{"formula": "β-yttrium fluoride", "xc": "vdW-DF-cx", "lattice parameter a [Å]": 6.361, "lattice parameter b [Å]": 6.858, "c [Å]": 4.379, "observed": "a = 6.367, b = 6.858, c = 4.393 Å (orthorhombic beta-YF3 type, 293 K, Pnma setting, X-ray diffraction, on the paper's own axes)"}
{"formula": "baryte (barium sulfate)", "xc": "BEEF-vdW", "lattice parameter a [Å]": 9.027, "lattice parameter b [Å]": 5.595, "c [Å]": 7.302, "observed": "a = 8.872, b = 5.452, c = 7.149 Å (powder XRD at ambient conditions, on the paper's own axes)"}
{"formula": "sodium trititanate (Na2Ti3O7)", "sg": "P2_1/m, no. 11", "xc": "PBE", "lattice parameter a [Å]": 8.650, "lattice parameter b [Å]": 3.813, "c [Å]": 9.231, "lattice angle β [deg]": 101.67}
{"formula": "monoclinic sodium hexafluoroaluminate", "xc": "vdW-DF2", "lattice parameter a [Å]": 5.452, "lattice parameter b [Å]": 5.668, "c [Å]": 9.555, "lattice angle β [deg]": 124.47, "observed": "a = 5.392, b = 5.601, c = 7.756 Å (monoclinic alpha phase, powder, 5 K, P21/n setting, neutron diffraction, on the paper's own axes)"}
{"formula": "K2CuIn3Se6", "sg": "C2/c, no. 15", "xc": "PBE0", "lattice parameter a [Å]": 11.573, "lattice parameter b [Å]": 11.597, "c [Å]": 21.586, "lattice angle β [deg]": 97.74}
{"formula": "Zr5Sn3", "sg": "P6_3/mcm, no. 193", "xc": "optB88-vdW", "lattice parameter a [Å]": 8.524, "c [Å]": 5.790, "observed": "a = 8.461, c = 5.777 Å (hexagonal Mn5Si3-type, powder XRD Rietveld refinement)"}
{"formula": "thallium vanadium sulfide (Tl3VS4)", "sg": "I-43m, no. 217", "xc": "r2SCAN+rVV10", "lattice parameter a [Å]": 7.503, "observed": "a = 7.504 Å (diffraction)"}
{"formula": "double perovskite barium nickel tungstate", "xc": "PBEsol", "lattice parameter a [Å]": 8.003, "observed": "a = 8.066 Å (experimental value quoted from Iwakura et al.)"}
{"formula": "zinc-blende indium arsenide", "sg": "F-43m, no. 216", "xc": "B3LYP", "lattice parameter a [Å]": 6.210, "observed": "a = 6.058 Å (298 K)"}
{"formula": "La2ZrS5", "sg": "Pnma, no. 62", "xc": "vdW-DF2", "lattice parameter a [Å]": 12.025, "lattice parameter b [Å]": 8.331, "c [Å]": 7.677, "observed": "a = 11.478, b = 8.201, c = 7.38 Å (100 K, diffraction, on the paper's own axes)"}
{"formula": "AgNbO3", "sg": "Pbcm", "xc": "r2SCANh", "lattice parameter a [Å]": 5.563, "lattice parameter b [Å]": 5.630, "c [Å]": 15.545, "observed": "a = 5.546, b = 5.603, c = 15.636 Å (292 K, diffraction, on the paper's own axes)"}
{"formula": "antifluorite diberyllium boride", "xc": "PBE0", "lattice parameter a [Å]": 4.558, "observed": "a = 4.661 Å (fluorite type)"}
{"formula": "PbVO3Cl", "sg": "Pnma", "xc": "revTPSS", "lattice parameter a [Å]": 10.138, "lattice parameter b [Å]": 5.279, "c [Å]": 7.137, "observed": "a = 10.03, b = 5.273, c = 7.173 Å (295 K, powder X-ray diffraction, on the paper's own axes)"}
{"formula": "IrSn2", "sg": "Fm-3m", "xc": "RPBE", "lattice parameter a [Å]": 6.478, "observed": "a = 6.34 Å (fluorite, 298 K)"}
{"formula": "omeiite (OsAs2)", "sg": "Pnnm, no. 58", "xc": "r2SCAN", "lattice parameter a [Å]": 5.421, "c [Å]": 3.043, "observed": "a = 5.412, b = 6.19, c = 3.013 Å (on the paper's own axes)"}
{"formula": "RbSc(SeO3)2", "sg": "P6_3mc, no. 186", "xc": "RPBE", "lattice parameter a [Å]": 5.728, "c [Å]": 13.653, "observed": "a = 5.593, c = 12.233 Å (298 K, diffraction)"}